DFT results

AsCoZr (No. 216), temperature: 300; Boltzmann equation in PET-OMAD, on a structure that the potential relaxed and DFT didn't; mean lattice thermal conductivity at 300 K by the Boltzmann equation in a learned potential: 17.70 W/(m K); lattice thermal conductivity in its best direction at 300 K by the Boltzmann equation in a learned potential: 17.70 W/(m K); lattice thermal conductivity in its worst direction at 300 K by the Boltzmann equation in a learned potential: 17.70 W/(m K); ratio of the best direction's lattice thermal conductivity to the worst's at 300 K by the Boltzmann equation in a learned potential: 1.00; mean lattice thermal conductivity with one isotope of each element at 300 K by the Boltzmann equation in a learned potential: 18.05 W/(m K); mean width of the phonons, as a share of their frequency, at 300 K by the Boltzmann equation in a learned potential: 0.60 %
GeO2 (germanium(IV) oxide) (No. 136), temperature: 300; Boltzmann equation in PET-MAD, on a structure that the potential relaxed and DFT didn't; mean lattice thermal conductivity at 300 K by the Boltzmann equation in a learned potential: 44.24 W/(m K); lattice thermal conductivity in its best direction at 300 K by the Boltzmann equation in a learned potential: 58.41 W/(m K); lattice thermal conductivity in its worst direction at 300 K by the Boltzmann equation in a learned potential: 37.16 W/(m K); ratio of the best direction's lattice thermal conductivity to the worst's at 300 K by the Boltzmann equation in a learned potential: 1.57; mean lattice thermal conductivity with one isotope of each element at 300 K by the Boltzmann equation in a learned potential: 46.68 W/(m K); mean width of the phonons, as a share of their frequency, at 300 K by the Boltzmann equation in a learned potential: 0.87 % [experiment: GeO2 (P42/mnm): thermal conductivity 52.9 W/(m K) (film, 1100 nm, along c, 300 K, time-domain thermoreflectance)]
K2LiAsO4 (C2/m), temperature: 300; Boltzmann equation in PET-MAD, on a structure that the potential relaxed and DFT didn't; mean lattice thermal conductivity at 300 K by the Boltzmann equation in a learned potential: 1.33 W/(m K); lattice thermal conductivity in its best direction at 300 K by the Boltzmann equation in a learned potential: 1.60 W/(m K); lattice thermal conductivity in its worst direction at 300 K by the Boltzmann equation in a learned potential: 1.02 W/(m K); ratio of the best direction's lattice thermal conductivity to the worst's at 300 K by the Boltzmann equation in a learned potential: 1.56; mean lattice thermal conductivity with one isotope of each element at 300 K by the Boltzmann equation in a learned potential: 1.33 W/(m K); mean width of the phonons, as a share of their frequency, at 300 K by the Boltzmann equation in a learned potential: 5.10 %
FeKO4Pt (No. 10), temperature: 300; Boltzmann equation in PET-OMat, on a structure that the potential relaxed and DFT didn't; mean lattice thermal conductivity at 300 K by the Boltzmann equation in a learned potential: 8.86 W/(m K); lattice thermal conductivity in its best direction at 300 K by the Boltzmann equation in a learned potential: 16.75 W/(m K); lattice thermal conductivity in its worst direction at 300 K by the Boltzmann equation in a learned potential: 2.12 W/(m K); ratio of the best direction's lattice thermal conductivity to the worst's at 300 K by the Boltzmann equation in a learned potential: 7.89; mean lattice thermal conductivity with one isotope of each element at 300 K by the Boltzmann equation in a learned potential: 8.93 W/(m K); mean width of the phonons, as a share of their frequency, at 300 K by the Boltzmann equation in a learned potential: 2.02 %
LaAsO4 (lanthanum orthoarsenate) (No. 141), temperature: 300; Boltzmann equation in PET-MAD, on a structure that the potential relaxed and DFT didn't; mean lattice thermal conductivity at 300 K by the Boltzmann equation in a learned potential: 8.65 W/(m K); lattice thermal conductivity in its best direction at 300 K by the Boltzmann equation in a learned potential: 11.59 W/(m K); lattice thermal conductivity in its worst direction at 300 K by the Boltzmann equation in a learned potential: 7.18 W/(m K); ratio of the best direction's lattice thermal conductivity to the worst's at 300 K by the Boltzmann equation in a learned potential: 1.61; mean lattice thermal conductivity with one isotope of each element at 300 K by the Boltzmann equation in a learned potential: 8.66 W/(m K); mean width of the phonons, as a share of their frequency, at 300 K by the Boltzmann equation in a learned potential: 1.41 %
Bi2Nb3Te5 (R3m), temperature: 300; Boltzmann equation in PET-MAD, on a structure that the potential relaxed and DFT didn't; mean lattice thermal conductivity at 300 K by the Boltzmann equation in a learned potential: 5.09 W/(m K); lattice thermal conductivity in its best direction at 300 K by the Boltzmann equation in a learned potential: 5.33 W/(m K); lattice thermal conductivity in its worst direction at 300 K by the Boltzmann equation in a learned potential: 4.97 W/(m K); ratio of the best direction's lattice thermal conductivity to the worst's at 300 K by the Boltzmann equation in a learned potential: 1.07; mean lattice thermal conductivity with one isotope of each element at 300 K by the Boltzmann equation in a learned potential: 5.14 W/(m K); mean width of the phonons, as a share of their frequency, at 300 K by the Boltzmann equation in a learned potential: 0.66 %
ordered BeTe0.25Se0.75 (No. 160), temperature: 300, grain: 20; Boltzmann equation in PET-MAD, on a structure that the potential relaxed and DFT didn't; mean lattice thermal conductivity at 300 K by the Boltzmann equation in a learned potential: 46.26 W/(m K); lattice thermal conductivity in its best direction at 300 K by the Boltzmann equation in a learned potential: 54.03 W/(m K); lattice thermal conductivity in its worst direction at 300 K by the Boltzmann equation in a learned potential: 30.71 W/(m K); ratio of the best direction's lattice thermal conductivity to the worst's at 300 K by the Boltzmann equation in a learned potential: 1.76; mean lattice thermal conductivity with one isotope of each element at 300 K by the Boltzmann equation in a learned potential: 72.15 W/(m K); mean width of the phonons, as a share of their frequency, at 300 K by the Boltzmann equation in a learned potential: 0.27 %
Ba3Sr2Co2N4 (P21/c), temperature: 300; Boltzmann equation in PET-OMat, on a structure that the potential relaxed and DFT didn't; mean lattice thermal conductivity at 300 K by the Boltzmann equation in a learned potential: 1.07 W/(m K); lattice thermal conductivity in its best direction at 300 K by the Boltzmann equation in a learned potential: 1.16 W/(m K); lattice thermal conductivity in its worst direction at 300 K by the Boltzmann equation in a learned potential: 1.02 W/(m K); ratio of the best direction's lattice thermal conductivity to the worst's at 300 K by the Boltzmann equation in a learned potential: 1.14; mean lattice thermal conductivity with one isotope of each element at 300 K by the Boltzmann equation in a learned potential: 1.07 W/(m K); mean width of the phonons, as a share of their frequency, at 300 K by the Boltzmann equation in a learned potential: 4.44 %
NiO (Fm-3m), temperature: 300; Boltzmann equation in PET-OMat, on a structure that the potential relaxed and DFT didn't (remark: without scattering by spins); mean lattice thermal conductivity at 300 K by the Boltzmann equation in a learned potential: 32.55 W/(m K); lattice thermal conductivity in its best direction at 300 K by the Boltzmann equation in a learned potential: 32.55 W/(m K); lattice thermal conductivity in its worst direction at 300 K by the Boltzmann equation in a learned potential: 32.55 W/(m K); ratio of the best direction's lattice thermal conductivity to the worst's at 300 K by the Boltzmann equation in a learned potential: 1.00; mean lattice thermal conductivity with one isotope of each element at 300 K by the Boltzmann equation in a learned potential: 33.32 W/(m K); lattice thermal conductivity along a at 300 K by the Boltzmann equation in a learned potential: 32.55 W/(m K) [experiment: thermal conductivity 0.4 W/(cm K) (273 K), thermal conductivity 30 W/(m K) (300 K)]
O9Rb2Si4 (No. 2), temperature: 300; Boltzmann equation in PET-MAD, on a structure that the potential relaxed and DFT didn't; mean lattice thermal conductivity at 300 K by the Boltzmann equation in a learned potential: 1.14 W/(m K); lattice thermal conductivity in its best direction at 300 K by the Boltzmann equation in a learned potential: 1.50 W/(m K); lattice thermal conductivity in its worst direction at 300 K by the Boltzmann equation in a learned potential: 0.46 W/(m K); ratio of the best direction's lattice thermal conductivity to the worst's at 300 K by the Boltzmann equation in a learned potential: 3.23; mean lattice thermal conductivity with one isotope of each element at 300 K by the Boltzmann equation in a learned potential: 1.14 W/(m K); mean width of the phonons, as a share of their frequency, at 300 K by the Boltzmann equation in a learned potential: 3.82 %
Be8LiLuPt2 (No. 160), temperature: 300; Boltzmann equation in PET-MAD, on a structure that the potential relaxed and DFT didn't; mean lattice thermal conductivity at 300 K by the Boltzmann equation in a learned potential: 3.56 W/(m K); lattice thermal conductivity in its best direction at 300 K by the Boltzmann equation in a learned potential: 3.88 W/(m K); lattice thermal conductivity in its worst direction at 300 K by the Boltzmann equation in a learned potential: 2.93 W/(m K); ratio of the best direction's lattice thermal conductivity to the worst's at 300 K by the Boltzmann equation in a learned potential: 1.32; mean lattice thermal conductivity with one isotope of each element at 300 K by the Boltzmann equation in a learned potential: 3.59 W/(m K); mean width of the phonons, as a share of their frequency, at 300 K by the Boltzmann equation in a learned potential: 1.54 %